First-principles data

TaSbS5 in Cmcm by GGA-PBEsol => volume per atom 34 Å3/atom
Mo4SSe7 in P3m1, +1% biaxial strain in the (0001) plane by PET-MAD-S 1.6+D3(BJ) (machine-learned potential) => energy difference ΔE with respect to the unstrained lattice 2.400 meV atom⁻¹, ⟨σ∥⟩ (tension positive) 1.846 GPa
BrF3 in Cmc2_1 by r2SCAN+D3(BJ) => calculated direct band gap 2.735 eV
SrCa in P4/mmm by SevenNet-0 (machine-learned potential) => lowest optical-branch frequency at the BZ center (negative for an imaginary mode) 78.77 1/cm
PdCd2 in I4/mcm by SevenNet-0 (machine-learned potential) => volume per atom 20 Å3/atom
hexagonal LaCl3, pressure: 2 GPa by PBE0@PBE => calculated bandgap 7.5 eV [measured: LaCl3 (P63/m) at ambient pressure: optical gap = 6.53 eV (10 K, luminescence excitation spectrum)]
Co7PtPd6 in P4/mmm, pressure: 16 GPa by GGA-PBEsol => net magnetization 1.1 μ_B/atom
Mg6Ni3Cu2Zn2 in I-43m by GGA-PBE => largest local magnetic moment (spin contribution) 0.000 μ_B
CaIn2Si2 in P4mm by PBE+D3(BJ) => density of electronic states g(E) within roughly 0.2 eV on either side of the Fermi level 0.170 states/eV per atom, elastic stiffness coefficient c11 77.23 GPa, elastic stiffness coefficient c12 36.16 GPa, elastic stiffness coefficient c13 18.90 GPa, elastic stiffness coefficient c33 60.31 GPa, elastic stiffness coefficient c44 -21.73 GPa
Rb2SrGeI6 in P4/mmm, pressure: 1.5 GPa by GGA-PBE => unit-cell parameter a 6.080 Å, c 12.11 Å, density ρ 4.052 g cm⁻³, avg. NN distance rNN 3.215 Å, average nearest-neighbor distance at the 12-coordinate Rb site 4.295 Å
In2SeS in P-6m2, pressure: 1 GPa by PBE+D3 => calculated bandgap 0.4 eV
SrTiO3 in Amm2, +1.6% uniaxial strain along [100], other dimensions held by r²SCAN => lowest optical-branch frequency at the BZ center (negative for an imaginary mode) -158.3 1/cm, mean clamped-ion dielectric constant 5.507, static refractive index n(0) averaged over directions 2.347 [measured: unstrained SrTiO3 (Pm-3m): refractive index = 2.417 (at 580 nm); unstrained SrTiO3 (perovskite, Pm-3m): electronic permittivity = 5.2]
LiCuCl2 in R-3m, at 3 GPa by GGA-PBE => volume per atom 16 Å3/atom
Co2NiAl6 in P-3m1 by SevenNet-0 (machine-learned potential) => bulk modulus B0 132 GPa
Sr2ZrTiO6 in Pmm2 by GGA-PBE => heat of formation -3.2 eV atom⁻¹
MnVAs2 in P-3m1 by GGA-PBE => net magnetization 0.9 μ_B/atom
LiCu2SbI6 in P4/m by GGA-PBE (remark: doubtful: the gap is so narrow that the bands may be inverted) => harmonic mean of the directional hole effective masses 0.042 m_0
SiGe in Imm2 by GGA-PBE => unit-cell parameter a 3.966 Å, b 6.861 Å, c 6.870 Å, density ρ 3.578 g cm⁻³, avg. NN distance rNN 2.403 Å
TaTe2 in P6_3/mmc by LDA => volume per atom 25 Å3/atom [measured: TaTe2 (C2/m): volume = 26.32 Å³/atom (diffraction)]
PbSe, sheet by LDA => harmonic mean of the directional hole effective masses 0.098 m_0
Co4GeSi in Pmc2_1, NM calculation by rVV10 => density of electronic states g(E) within roughly 0.4 eV on either side of the Fermi level 1.060 states/eV per atom
CuAl3 in Pm-3m by SCAN => lowest optical-branch frequency at the BZ center (negative for an imaginary mode) 111.5 1/cm
pyrargyrite Ag3SbS3 by r²SCAN => volume per atom 23 Å3/atom [measured: volume = 21.91 Å³/atom (diffraction)]
Ti3Ta5C4 in P3m1 by GGA-PBEsol (remark: doubtful: it includes the strain energy of another functional's geometry) => heat of formation -0.6 eV atom⁻¹
Cd7S5Se2 in R3m by GGA-PBE => volume per atom 28 Å3/atom
InLiSe in P4/mmm by PET-OMAD-S (machine-learned potential) => volume per atom 24 Å3/atom
Cu2IrAg in C2/m by SevenNet-l3i5 (machine-learned potential) => lowest optical-branch frequency at the BZ center (negative for an imaginary mode) 83.13 1/cm
In5P2As3 in R3m by HSEsol => calculated bandgap 0.6 eV [measured: In5P2As3 (alloy, F-43m): band gap = 0.79 eV (film, 77 K, photoluminescence)]
CuGaS2 in R-3m, under biaxial strain of +3% in the (0001) plane, other dimensions fixed by r²SCAN => calculated bandgap 0.0 eV [measured: unstrained CuGaS2 (I-42d): band gap = 2.46 eV (single crystal, 110 K, direct, A transition, E parallel c, stoichiometric yellow crystal, reflection)]
SnAu3 in I4/mmm by PET-OMat-S (machine-learned potential) => volume per atom 20 Å3/atom
TiTaSiGe in Pmmm, under biaxial strain of +1% in the (001) plane by GGA-PBEsol => volume per atom 16 Å3/atom
Mo3ReS4Se4 in P3m1, under biaxial strain of -2.25% in the (0001) plane, other dimensions fixed by PBE+D3(BJ) => density of electronic states g(E) within roughly 0.4 eV on either side of the Fermi level 0.255 states/eV per atom, largest local magnetic moment (spin contribution) 0.000 μ_B, energy difference ΔE with respect to the unstrained lattice 13.18 meV atom⁻¹, ⟨σ∥⟩ (tension positive) -4.647 GPa